MgCd4HgTe6 [Cm, No. 8]
functional: DFT-HSE06
theoretical widest gap near the Fermi level: 1.371 eV
theoretical gap between filled and empty levels: 1.371 eV

Ca6TiO8 [Fm-3m, No. 225], neutral Ca vacancy, 30-atom cell
functional: DFT-PBEsol
remark: doubtful: the moment doesn't fit the electron count, so bands are partly filled on this k-mesh
theoretical widest gap near the Fermi level: 3.262 eV
theoretical gap between filled and empty levels: 0.000 eV

M-type YTaO4, Br-for-O substitution (3-fold site), 1 in 16
functional: rev-vdW-DF2
theoretical widest gap near the Fermi level: 2.842 eV
theoretical gap between filled and empty levels: 0.172 eV
experimental value: undoped YTaO4 (C2/c): band gap = 5.0 eV (transmittance)

CdZn5Te6 [P3m1, No. 156], neutral Zn vacancy (site 5 of 5), 36-atom cell
functional: DFT-HSE06
remark: doubtful: the run may have ended in a false, metastable or unconverged electronic or spin state
theoretical widest gap near the Fermi level: 1.586 eV

In2GaN3 [P31m, No. 157], neutral In-on-Ga antisite defect, 36-atom cell
functional: DFT-HSE06
theoretical widest gap near the Fermi level: 1.194 eV
theoretical gap between filled and empty levels: 1.194 eV

Cd2Hg2SeTe3 [Amm2, No. 38], S-for-Te substitution (site 2 of 2), 1 in 12
functional: CAM-B3LYP
theoretical widest gap near the Fermi level: 2.712 eV
theoretical gap between filled and empty levels: 2.712 eV

In4Ga3P6As [Cm], neutral Ga-on-In antisite (site 4 of 4), 42-atom cell
functional: HISS
theoretical widest gap near the Fermi level: 1.373 eV
theoretical gap between filled and empty levels: 1.373 eV

K2OsO2Cl4 [I4/mmm, No. 139], Te-for-Cl substitution, 1 in 16
functional: DFT-HSE06
theoretical widest gap near the Fermi level: 1.681 eV
theoretical gap between filled and empty levels: 1.681 eV
net spin moment of the cell: 1 μB
largest spin moment on one atom: 0.432 μB